Calculations on AgCrO2 (C2/m) (-3% biaxial strain in the (100) plane, other dimensions held) with GGA-PBEsol (remark: doubtful) yield a conduction-band effective mass of 0.70 m0.
Calculations on AgAuCl2 (R-3m) with PET-MAD-S 1.6 (machine-learned potential) yield a formation enthalpy of -0.3 eV/atom.
Calculations on Ag2Ni3SbO8 (R-3m) (under 12 GPa pressure) with DFT-LDA yield a total magnetic moment per atom of 0.2 μB/atom.
Calculations on BaHfO2S (P4mm) with GGA-PBE (remark: doubtful) yield a m_h* (harmonic average over directions) of 1.034 m0.
With GGA-PBE, we obtain for NaYBi (I4/mmm) (-3% equibiaxial strain in (001)) an ε_⊥ (normal to the (001) plane) of 1.247 %.
With GGA-PBE, we obtain for CuNiP (P-62m) a volume of 12 Å³ per atom.
With GGA-PBEsol, we obtain for ScGaN2 (P3m1) a formation enthalpy of -1.1 eV/atom.
Calculations on TiSb (Fm-3m) with SCAN (remark: doubtful: it includes the strain energy of another functional's geometry) yield a formation enthalpy of -0.4 eV/atom. In the lab, TiSb (P63/mmc) shows a formation enthalpy of -127 kJ/mol, or -0.656 eV per atom (give or take 0.025, at 298 K, by direct synthesis calorimetry).
With GGA-PBEsol, we obtain for MoCrO6 (Amm2) (+1.2% biaxial strain in the (001) plane) a m_h* (harmonic average over directions) of 1.503 m0, a ΔE vs. the undeformed cell of 2.019 meV/atom and a ⟨σ_∥⟩ (tension positive) of 2.203 GPa.
With GGA-PBE, we obtain for CuNiS2 (P-6m2) a formation enthalpy of -0.2 eV/atom.
Calculations on La4ZnAs4O (P-43m) (-3% equibiaxial strain in (001)) with GGA-PBEsol yield a ΔE vs. the undeformed cell of 21.74 meV/atom and a ⟨σ_∥⟩ (tension positive) of -4.947 GPa.
With PET-MAD-S 1.6 (machine-learned potential), we obtain for Ta2Nb4AsP5 (Cm) (remark: without LO-TO splitting) a highest optical phonon frequency at Γ of 383 cm^-1.
Calculations on ordered GaP0.25As0.75 (P3m1) (under 3 GPa pressure) with TASK yield a calculated E_g of 1.6 eV. Experimentally, GaP0.25As0.75 (alloy, F-43m) has a band gap of 1.72 eV (film, photoluminescence).
Calculations on TiNbN2 (P4/mmm) with GGA-PBEsol yield a theoretical density of 7.045 g/cm³, a mean nearest-neighbour distance of 2.142 Å, a lattice parameter a of 3.047 Å, a c-axis length of 4.284 Å and a ⟨d⟩ from the Ti site to its 6 NNs of 2.151 Å.
With DFT-LDA, we obtain for Mg2ZrGeO6 (Pmm2) (remark: doubtful: it includes the strain energy of another functional's geometry) a formation enthalpy of -2.7 eV/atom.
Calculations on 1T-NbSe2 (-1.5% equibiaxial strain in (0001)) with optB88-vdW yield a mean density of states in a window of roughly ±0.2 eV centred on E_F of 0.604 states/eV per atom, a Fermi velocity averaged over the Fermi surface of 4.576 10⁵ m/s, a ΔE vs. the undeformed cell of 4.432 meV/atom and a ⟨σ_∥⟩ (tension positive) of -2.294 GPa.